First-principles data

Q: What does PBEsol give for Li2PdO2 (space group Immm) (remark: without LO-TO splitting)?
A: The maximum zone-center phonon frequency (no LO-TO splitting) is 608 cm^-1.

Q: What does PBEsol give for BaSrCuO<sub>2</sub>Se (space group #139) (biaxial ε<sub>∥</sub> = +1%, (001) plane) (remark: without LO-TO splitting)?
A: The maximum zone-center phonon frequency (no LO-TO splitting) is 457 cm^-1.

Q: What does PET-MAD-S 1.6 (machine-learned potential) give for Cu<sub>2</sub>AlBSe<sub>4</sub> (space group #82) ([001] axis strained uniaxially by +3%) (remark: without LO-TO splitting)?
A: The maximum zone-center phonon frequency (no LO-TO splitting) is 520 cm^-1.

Q: What does PBEsol give for BiSbIn2O6 (space group Pmn21) (-1% uniaxial strain along [001]) (remark: without LO-TO splitting)?
A: The maximum zone-center phonon frequency (no LO-TO splitting) is 552 cm^-1.

Task: estimate the PET-OMat-S (machine-learned potential) result for Ti<sub>2</sub>ZrNi<sub>4</sub>Sb<sub>4</sub> (space group #121) (shear strain of +4.5% between the [100] and [001] directions) (remark: without LO-TO splitting).
Answer: maximum zone-center phonon frequency (no LO-TO splitting) 265 cm^-1

Q: What does PET-MAD-S 1.6+D3(BJ) (machine-learned potential) give for BSCl (space group #11) (remark: without LO-TO splitting)?
A: The maximum zone-center phonon frequency (no LO-TO splitting) is 899 cm^-1.

Q: What does r2SCAN give for lutetium cobalt iridium germanide (LuCoIrGe2) (space group I-4m2, tetragonal) (biaxially strained by -0.75% in the (001) plane) (remark: without LO-TO splitting)?
A: The maximum zone-center phonon frequency (no LO-TO splitting) is 304 cm^-1.

Q: What does r2SCAN give for In3GaAlN5 (space group R3m) (remark: without LO-TO splitting)?
A: The maximum zone-center phonon frequency (no LO-TO splitting) is 782 cm^-1.

Q: What does PBEsol give for AuRhS<sub>2</sub> (space group #166) (remark: without LO-TO splitting)?
A: The maximum zone-center phonon frequency (no LO-TO splitting) is 444 cm^-1.

Q: What does HSE06+D3(BJ) give for Ta2NbSnS8 (space group Pmm2) (remark: without LO-TO splitting)?
A: The maximum zone-center phonon frequency (no LO-TO splitting) is 412 cm^-1.

Task: estimate the PET-OMAD-S (machine-learned potential) result for SnPbSi<sub>2</sub>O<sub>8</sub> (space group #65) (remark: without LO-TO splitting).
Answer: maximum zone-center phonon frequency (no LO-TO splitting) 791 cm^-1

Task: estimate the PBEsol result for Ta<sub>2</sub>CO (space group #164) (remark: without LO-TO splitting).
Answer: maximum zone-center phonon frequency (no LO-TO splitting) 667 cm^-1

Task: estimate the PET-MAD-S 1.6 (machine-learned potential) result for rock-salt TiC (remark: without LO-TO splitting).
Answer: maximum zone-center phonon frequency (no LO-TO splitting) 469 cm^-1

Task: estimate the r2SCAN result for Rb<sub>2</sub>NiF<sub>6</sub> (space group #225) (remark: without LO-TO splitting).
Answer: maximum zone-center phonon frequency (no LO-TO splitting) 648 cm^-1

Q: What does r2SCAN give for MoC (space group #63) (remark: without LO-TO splitting)?
A: The maximum zone-center phonon frequency (no LO-TO splitting) is 533 cm^-1.

Task: estimate the PBEsol result for CO2 (space group Pna21) (remark: without LO-TO splitting).
Answer: maximum zone-center phonon frequency (no LO-TO splitting) 1236 cm^-1
Experiment gives CO2 (alpha-CO2 (cubic), Pa-3) a highest zone-centre phonon of 2344 cm⁻¹ (film, 65 K, infrared transmission spectroscopy).

Q: What does PET-OMat-S (machine-learned potential) give for FeCo<sub>3</sub>Mn<sub>4</sub> (space group #229) (remark: without LO-TO splitting)?
A: The maximum zone-center phonon frequency (no LO-TO splitting) is 301 cm^-1.

Task: estimate the PBEsol result for Na3TaSe3S (space group Cm) (remark: without LO-TO splitting).
Answer: maximum zone-center phonon frequency (no LO-TO splitting) 411 cm^-1

Q: What does HSE06 give for CsCl-type SrTe (space group Pm-3m) (remark: without LO-TO splitting)?
A: The maximum zone-center phonon frequency (no LO-TO splitting) is 75 cm^-1.

Task: estimate the HSE06 result for Cu3Ge (space group Pm-3m) (remark: without LO-TO splitting).
Answer: maximum zone-center phonon frequency (no LO-TO splitting) 209 cm^-1

Q: What does HSE06 give for ordered W<sub>3</sub>Ge<sub>0.5</sub>Si<sub>0.5</sub> (space group #200) (remark: without LO-TO splitting)?
A: The maximum zone-center phonon frequency (no LO-TO splitting) is 316 cm^-1.

Task: estimate the PBEsol result for CaNiN (space group P42/mmc) (remark: without LO-TO splitting).
Answer: maximum zone-center phonon frequency (no LO-TO splitting) 866 cm^-1

Q: What does r2SCAN+D4 give for Mg<sub>2</sub>SiO<sub>4</sub> (space group #227) (remark: without LO-TO splitting)?
A: The maximum zone-center phonon frequency (no LO-TO splitting) is 838 cm^-1.
As measured, it has a highest zone-centre phonon of 837 cm⁻¹ (spinel, powder, micro-Raman).

Task: estimate the r2SCAN result for MgAgZn<sub>2</sub> (space group #139) (remark: without LO-TO splitting).
Answer: maximum zone-center phonon frequency (no LO-TO splitting) 252 cm^-1

Task: estimate the PET-OMat-S+D3(BJ) (machine-learned potential) result for Rb<sub>2</sub>TlRhF<sub>6</sub> (space group #225) (remark: without LO-TO splitting).
Answer: maximum zone-center phonon frequency (no LO-TO splitting) 488 cm^-1

Q: What does rVV10 give for InTe (space group R-3m) (remark: without LO-TO splitting)?
A: The maximum zone-center phonon frequency (no LO-TO splitting) is 191 cm^-1.

Task: estimate the PET-OMAD-S (machine-learned potential) result for LaNi<sub>2</sub>P<sub>2</sub> (space group #139) (remark: without LO-TO splitting).
Answer: maximum zone-center phonon frequency (no LO-TO splitting) 307 cm^-1

Task: estimate the PBEsol result for Li<sub>2</sub>SrCaSb<sub>2</sub> (space group #164) (remark: without LO-TO splitting).
Answer: maximum zone-center phonon frequency (no LO-TO splitting) 385 cm^-1

Task: estimate the PBEsol result for NbFe<sub>2</sub>In (space group #225) (biaxial ε<sub>∥</sub> = -1%, (110) plane) (remark: without LO-TO splitting).
Answer: maximum zone-center phonon frequency (no LO-TO splitting) 264 cm^-1

Q: What does HSE06 give for La<sub>3</sub>Zn<sub>2</sub>Ga (space group #123) (ε<sub>biax</sub> = +1.5% in the (100) plane, all other strains zero) (remark: without LO-TO splitting)?
A: The maximum zone-center phonon frequency (no LO-TO splitting) is 114 cm^-1.

Task: estimate the HSE06 result for Mo2IrRh (space group I4/mmm) (remark: without LO-TO splitting).
Answer: maximum zone-center phonon frequency (no LO-TO splitting) 224 cm^-1

Task: estimate the WC result for Ca<sub>2</sub>ZnGa (space group #225) (remark: without LO-TO splitting).
Answer: maximum zone-center phonon frequency (no LO-TO splitting) 195 cm^-1